Calculated properties

crystal; symmetry; system; measured; functional; remark; result
RbMnMo2O8; C2/m; -; -; PBE+U; -; volume 18.8 Å³/atom
Co₅Pd₂Pt; P3m1, #156; -; -; EAM (force field); -; elastic constant C44 57.36 GPa
Ge₂Sb₂Te₅; Cm, #8; (100) biaxial strain, ε = +3.6%; -; PET-OMAD-S (machine-learned potential); -; volume 31.6 Å³/atom
ordered ZnS₀.₅Se₀.₅; P4̄m2, #115; under uniaxial strain of -1.5% in the [100] direction; -; Stillinger-Weber (force field); -; "energy relative to the unstrained cell 1.223 meV/atom; uniaxial stress, positive in tension -1.274 GPa"
cubic perovskite O₃PbTi; -; starting symmetry: Pmmm; -; SevenNet-l3i5 (machine-learned potential); -; energy relative to the I4/m structure 35.72 meV/atom
beta-quartz GeO₂; P6₂22, #180; -; GeO2 (rutile, P42/mnm): band gap 4.68 eV (10 K, optical absorption); HSE06@PBE; -; theoretical smallest direct gap 4.927 eV
zinc-blende BP; -; -; bulk modulus 174 GPa (diamond-like); LDA; -; bulk modulus 173 GPa
Li₄NbO₄; I4/m, #87; under uniaxial strain of +1.5% in the [100] direction; -; PBEsol; -; "lattice constant c 3.254 Å; density 3.212 g/cm³; mean distance to the nearest neighbour 1.928 Å; shortest distance from Nb to its first shell of neighbours 1.936 Å; longest distance from Nb to its first shell of neighbours 1.938 Å; mean transverse strain -0.495 %"
HgPb₂SnTe₄; P4/mmm, #123; -; -; PBE; -; density of states within about 0.2 eV of the Fermi level 0.279 states/eV per atom
ordered CdSe₀.₈Te₀.₂; I4̄m2, #119; -; -; PBEsol; -; volume 29.4 Å³/atom
OPb; -; two-dimensional structure, uniaxially strained in-plane by +1.5%, normal to a shortest lattice vector; -; PBEsol; -; electron affinity 2.05 eV
BiFeO₃; R3c, #161; nonmagnetic calculation; -; AM05; doubtful: it includes the strain energy of another functional's geometry; energy relative to the ferromagnetic start 341.7 meV per Fe atom
FeHS₂; Cmcm, #63; -; -; PBEsol; doubtful; energy of formation -0.30 eV/atom
cubic O₃SrZr; -; -; -; HSE06@PBE; -; theoretical band gap 5.25 eV
ferroelectric LiNbO₃; -; (101̄0) biaxial strain, ε = -1.5%; unstrained LiNbO3 (R3c): smallest direct gap 3.9 eV (single crystal, 298 K, direct transition); PBEsol; -; theoretical smallest direct gap 3.458 eV
AgCu₂In; F4̄3m, #216; -; -; PBE; -; energy of formation 0.07 eV/atom
BN; P-6m2; -; BN (F-43m): volume 5.91 Å³/atom (diffraction); LDA; -; volume 8.5 Å³/atom
NiSi₈Ti₇; Cm, #8; (001) biaxial strain, ε = -3%; -; PBE; -; "lattice constant a 9.626 Å; lattice constant b 7.010 Å; lattice constant c 6.827 Å; density 4.458 g/cm³; mean distance to the nearest neighbour 2.416 Å; shortest distance from Si to its first shell of neighbours 2.333 Å"
BaS₃Sn₂; Cmcm, #63; -; -; HSEsol; -; theoretical band gap 0.00 eV
SnC2Si9; P3; +2% biaxial strain in the (0001) plane; -; GFN1-xTB (tight binding); doubtful; mean electron mass 0.54 m_e
GeLi₂O₆W; P4/m, #83; -; -; r²SCAN; doubtful; hole mass (harmonic mean over directions) 2.027 m_e
LaYAl2O6; P-3m1; -; -; PBEsol; -; lowest optical phonon at the zone centre (negative if imaginary) 100.9 cm⁻¹
Cd4HgSe5; Cm; -; -; PBEsol; -; volume 28.4 Å³/atom
Ag3SnP7; P21/m; -; a = 6.36, b = 11.071, c = 6.518 Å (diffraction structure determination, on the paper's own axes); r²SCAN; -; "lattice constant a 6.377 Å; lattice constant b 11.13 Å; lattice constant c 6.532 Å; density 4.970 g/cm³; mean distance to the nearest neighbour 2.310 Å; β of the conventional cell 108.3 °"
MgSSeZn; P3m1, #156; at 1.5 gigapascals; -; r²SCAN; -; "lattice constant a 3.983 Å; lattice constant c 6.467 Å; density 3.751 g/cm³; mean distance to the nearest neighbour 2.377 Å; mean distance from the Mg site to its 4 nearest neighbours 2.455 Å"
SnTi₃; Fm3̄m, #225; -; -; PET-OMat-S (machine-learned potential); -; energy of formation -0.20 eV/atom
Sr2BiNbO6; Pmm2; -; -; HSE06@PBE; -; theoretical smallest direct gap 3.271 eV
SeTeTi; P3̄m1, #164; (0001) biaxial strain, ε = +1%; -; LDA; -; "density of states within about 0.2 eV of the Fermi level 0.534 states/eV per atom; energy relative to the unstrained cell 0.713 meV/atom; mean in-plane stress, positive in tension 0.800 GPa"
C₅Ti₈; R3̄m, #166; (112̄0) biaxial strain, ε = -0.5%; -; PBEsol; -; theoretical band gap 0.00 eV
CuCoPtNi; Pmmm; +0.75% biaxial strain in the (100) plane; -; PET-OMat-S (machine-learned potential); -; "energy relative to the unstrained cell 0.874 meV/atom; mean in-plane stress, positive in tension 1.483 GPa"
Ge₄Na₂Ni₃Pd₃; P6/mmm, #191; under uniaxial strain of +1% in the [0001] direction; -; PET-OMat-S (machine-learned potential); -; "energy relative to the unstrained cell 0.669 meV/atom; uniaxial stress, positive in tension 1.312 GPa"
HgTe; P3221; -; HgTe (F-43m): bulk modulus 47.59 GPa; r²SCAN; -; bulk modulus 13 GPa